Calculated properties

- MgHf3N4 (Pm-3m): G0W0@r²SCAN lifetime of electrons at 2 eV by G0W0 9.3 fs, inelastic mean free path of electrons at 2 eV by G0W0 7.2 nm, inelastic mean free path of electrons at 5 eV by G0W0 1.5 nm, lifetime of holes at 2 eV by G0W0 6.0 fs, inelastic mean free path of holes at 2 eV by G0W0 5.0 nm
- CaSmBi2 (R-3m): DFT-PBEsol formation energy -0.80 eV per atom
- GeSiTe (Cmcm): Meep, on r²SCAN+D4 wire-grid extinction ratio at 365 nm 31.6 dB, wire-grid transmittance at 365 nm 60 %
- La2Si2As2P3H (P21), (102)-oriented surface: DFT-r2SCAN ionization potential 4.40 eV
- ZnCoS2 (P-4m2), temperature: 300: Boltzmann equation in r²SCAN mean width of the phonons, as a share of their frequency, at 300 K by the Boltzmann equation in r2SCAN 1.50 %, share of the lattice thermal conductivity that is tunnelling between modes at 300 K by the Boltzmann equation in r2SCAN 0.19 %
- BiIn2Te4 (R-3m): optB86b-vdW formation energy -0.23 eV per atom
- ZnSc8Hf6N15 (R3m): DFT-r2SCAN formation energy -2.00 eV per atom
- AgBiGe2Se4 (Cm): DFT-HSE06 theoretical band gap 0.80 eV
- Mg2Fe3Si3N8 (C2): DFT-r2SCAN density 4.01 g/cm³, energy above competing phases 87 meV/atom, cohesive energy 5.19 eV/atom, states at Fermi level 0.38 per eV per atom
- SrRu2Rh2B4 (P-4), (100)-oriented surface: DFT-r2SCAN surface energy 1.91 J/m²
- Hf3Be2C4 (Pnnm): DFT-r2SCAN theoretical band gap 0.00 eV
- perovskite KTaO3: r²SCAN, harmonic lowest optical phonon at Γ (negative if imaginary) by r2SCAN -20 cm⁻¹, highest phonon at Γ without the LO shift by r2SCAN 531 cm⁻¹, lowest phonon among the waves that double the cell (negative if imaginary) by r2SCAN 42 cm⁻¹, most imaginary phonon (negative, or 0 if there is none) by r2SCAN -20 cm⁻¹, top of the phonon spectrum by r2SCAN 929 cm⁻¹, frequency of the octahedra's tilt by r2SCAN (negative if imaginary) 159 cm⁻¹ [lab value: highest zone-centre phonon 543 cm⁻¹ (powder, 300 K, infrared reflectivity)]